First-principles data

TaCrCo (space group Amm2) was studied in GGA-PBE, where its total magnetic moment per atom equals 0.00 μ_B/atom.

Within WC, MnCoPtNi (space group Imma) (-3% biaxial strain in the (001) plane) is found to have a total magnetic moment per atom of 1.10 μ_B/atom.

Within GGA-PBE, tetragonal La2CoO4 (space group I4/mmm) (+2% uniaxial strain along [100]) (remark: doubtful) is found to have a total magnetic moment per atom of 0.31 μ_B/atom.

BaCrNiO4 (space group Pmmn) was studied in r²SCAN, where its total magnetic moment per atom equals 0.57 μ_B/atom.

Experimentally, unstrained CoPd (alloy, Fm-3m) has a saturation moment per atom of 1.165 μB (magnetic induction). CoPd (space group R-3m) (+2.25% uniaxial strain along [0001]) was studied in GGA-PBE, where its total magnetic moment per atom equals 1.08 μ_B/atom.

Within revPBE, FeCo3 (space group Pm-3m) is found to have a total magnetic moment per atom of 1.89 μ_B/atom.

Within GGA-PBE, HfVSe4 (space group P-3m1) (+2% biaxial strain in the (0001) plane) is found to have a total magnetic moment per atom of 0.19 μ_B/atom.

Within PBE+U, Na4FeNi3O8 (space group C2/m) is found to have a total magnetic moment per atom of 0.50 μ_B/atom.